Calculated properties

[r2SCAN] CrB4 (Pnnm): volume = 7.3 Å³/atom; vs experimental value: CrB4 (Immm): volume = 7.48 Å³/atom (293 K, diffraction)
[MACE-MPA-0 (machine-learned potential)] Sc3TiN4 (Cmmm): volume = 10.9 Å³/atom